Simulation summary

formula, symmetry, system, experiment, theory, remark, highest zone-center phonon frequency [cm-1]
B2NP, P-6m2, at 1 GPa, -, GFN1-xTB (tight binding), without LO-TO splitting, 1369
Ti₂LaNaO₆, Pmm2, -, -, DFT (LDA), without LO-TO splitting, 800
Ti3Mo3Ge5, Cm, -, -, PET-OMAD-S (machine-learned potential), without LO-TO splitting, 332
2H-Si₀.₅Ge₀.₅, -, "ε_[1-100] = -1.5%, uniaxial", "Si0.5Ge0.5 (diamond-type random alloy, Fd-3m): highest zone-centre phonon 490 cm⁻¹ (film, 300 K, Raman scattering)", GFN1-xTB (tight binding), without LO-TO splitting, 341
Sn₄PbS₂Te₃, I4mm, -, -, PET-MAD-S 1.6 (machine-learned potential), without LO-TO splitting, 234
Pb₆SeTe₅, P2/m, -, -, DFT-PBE, without LO-TO splitting, 116
K2HgTiTe4, I-42m, -3% biaxial strain in the (001) plane, -, DFT-PBE, without LO-TO splitting, 251
BiSbSe₃, R3m, "(0001) biaxial strain, ε = +0.5%", -, PET-OMAD-S+D3(BJ) (machine-learned potential), without LO-TO splitting, 197
Co₃IrRu₃, P3m1, -, -, PET-OMat-S (machine-learned potential), without LO-TO splitting, 278
TaNb2MoCo8, R3m, -, -, MACE-MPA-0 (machine-learned potential), without LO-TO splitting, 319
niccolite (NiAs), -, -, -, AM05, without LO-TO splitting, 318
ScNbO4, Cmmm, "+1.5% uniaxial strain along [100], other dimensions held", -, DFT-PBE, without LO-TO splitting, 751
HfSi₄C₅, I-4, -, -, DFT-PBEsol, without LO-TO splitting, 803
beta-Si₃N₄, P6₃/m, initial symmetry P63/m, highest zone-centre phonon 1047 cm⁻¹ (Raman), DFT-PBEsol, without LO-TO splitting, 1043
P-AuBr, -, "under biaxial strain of +2.4% in the (001) plane, other dimensions fixed", -, PBE+D3(BJ), without LO-TO splitting, 238
NbPb₂LuO₆, P4/mmm, -, -, MACE-MPA-0 (machine-learned potential), without LO-TO splitting, 748